{"formula": "Ba₂LaO₆Ru", "sg": "R-3", "case": "at p = 1.5 GPa", "experiment": "Ba2LaO6Ru (P-1) at ambient pressure: ordered moment = 1.96 μB (powder, for Ru, neutron diffraction)", "xc": "DFT (PBEsol)", "remark": "doubtful: differences from other cells or methods may come from unequal k-meshes, smearings or other settings", "largest spin moment on one atom [μB]": 1.514}